Computed values

Compound  Symmetry  experimental value  Theory  Calculated energy gap [eV]
CsMn<sub>2</sub>P<sub>6</sub>O<sub>18</sub>  P-1  -  HSE06  1.73
La<sub>6</sub>CO<sub>3</sub>N<sub>2</sub>  C2/m  -  HSE06  0.00
C9H22ClNO6  P-1  -  HSE06  7.43
CsUSe2  P63/mmc  -  r²SCAN+rVV10  0.00
Ag<sub>2</sub>NiF<sub>4</sub>  Pbam  -  HSE06  2.69
Ac<sub>3</sub>Al<sub>5</sub>SnO<sub>14</sub>  P321  -  HSE06  5.54
AgPdSbS<sub>3</sub>  P2<sub>1</sub>2<sub>1</sub>2<sub>1</sub>  -  HSE06  1.61
BaCoNb2O8  P-1  -  HSE06  3.01
Pd<sub>5</sub>TlP  P4/mmm  -  HSE06  0.00
Sc3CS2  C2/m  -  HSE06  0.00
Nb5Te8  C2/m  -  r²SCAN+rVV10  0.00
Rb<sub>2</sub>AgCl<sub>3</sub>F  Immm  -  HSE06  0.00
La<sub>2</sub>MoO<sub>6</sub>  C2/c  La2MoO6 (I-42m): band gap = 3.65 eV (powder, absorption edge from reflection spectrum)  HSE06  3.73
K<sub>3</sub>Mn<sub>2</sub>SnCl<sub>9</sub>  P-3m1  -  HSE06  3.88
CuRe<sub>2</sub>O<sub>8</sub>  P-1  -  HSE06  3.70
K<sub>3</sub>CoRh<sub>2</sub>Se<sub>6</sub>  C2/m  -  r2SCAN  1.05
InSnF<sub>7</sub>  P2<sub>1</sub>/c  -  HSE06  5.70
MnPt<sub>3</sub>Zn  C2/c  -  r2SCAN  0.00
half-Heusler LuNiSb  F-43m  -  r2SCAN  0.31
BaCuO<sub>2</sub>  P3<sub>1</sub>21  -  r²SCAN+U  0.65
Y2S3  C2/m  Y2S3 (monoclinic, P21/m): band gap = 2.58 eV  r²SCAN+rVV10  1.98
Rb2KNpCl8  P2/m  -  HSE06  2.04
V<sub>2</sub>Se<sub>3</sub>  C2/m  -  HSE06  0.31
Ga<sub>2</sub>AsS<sub>4</sub>  P4/nnc  -  r2SCAN  2.33
Pb<sub>5</sub>Zr<sub>3</sub>Ti<sub>2</sub>O<sub>15</sub>  R3m  -  HSE06  3.88
UNbB<sub>4</sub>  P6/mmm  -  r2SCAN  0.00
V<sub>6</sub>MoIr  Amm2  -  r2SCAN  0.00
In<sub>5</sub>Ga<sub>4</sub>Sn<sub>2</sub>  C2/m  -  r2SCAN  0.00
ScIrGa4Al  P4/mmm  -  r2SCAN  0.00
KThCl<sub>5</sub>  C2/c  -  HSE06  5.89
Ag4CuF5  I4/m  -  HSE06  0.00
C10H17NO3  P21  -  HSE06  6.36